First-principles data

HSE06 run on CdZnSe2 (space group Pmc21) finished: volume = 26 Å³/atom
rev-vdW-DF2 run on ordered ZrS1.5Se0.5 (space group Pm, #6) finished: volume = 23 Å³/atom
PET-OMAD-S+D3(BJ) (machine-learned potential) run on S (space group C2221) finished: volume = 21 Å³/atom [experiment: S (Fddd): volume = 25.76 Å³/atom (298 K, diffraction)]
HSE06 run on WMg6 intermetallic (space group Fm-3m, #225) finished: volume = 22 Å³/atom
SCAN run on RbMgBiCl6 (space group P312) finished: volume = 32 Å³/atom
PET-OMAD-S (machine-learned potential) run on hafnium molybdenum tin sulfide (HfMoSn2S8) (space group C2/m, #12), biaxially strained by -0.8% in the (001) plane finished: volume = 22 Å³/atom
HSE06 run on TiVRh intermetallic (space group P2/c, #13), biaxially strained by +3% in the (001) plane finished: volume = 15 Å³/atom
r2SCAN run on TiMnFePt intermetallic (space group Pmmm, #47), uniaxial strain ε = +1.2% along [001] (remark: doubtful) finished: volume = 14 Å³/atom
HSE06+D3 run on Cl (space group Pbca, #61), under 2 GPa finished: volume = 26 Å³/atom [experiment: Cl (Cmce) at ambient pressure: volume = 28.86 Å³/atom (113 K, diffraction)]
PET-OMat-S (machine-learned potential) run on Fe2NiSi (space group P4/mmm) finished: volume = 11 Å³/atom
HSE06 run on lanthanum palladium aluminum silicide (La2Pd4Al3Si) (space group P-4m2, #115) finished: volume = 19 Å³/atom
PBEsol run on Mg3Pt3Zn2 intermetallic (space group Immm, #71), biaxially strained by +1% in the (001) plane finished: volume = 15 Å³/atom
r2SCAN run on CoNiGa2 intermetallic (space group P4/mmm, #123), P4/mmm ordering, 11% unlike pairs finished: volume = 12 Å³/atom
HSE06 run on copper cadmium aluminum telluride (CuCd2AlTe4) (space group I-42m, #121) finished: volume = 31 Å³/atom
LDA run on zirconium oxide (Zr3O) (space group R-3c, #167) finished: volume = 17 Å³/atom [experiment: volume = 17.83 Å³/atom (diffraction)]
PET-OMat-S (machine-learned potential) run on FeIrPt6 (space group I4/mmm) finished: volume = 15 Å³/atom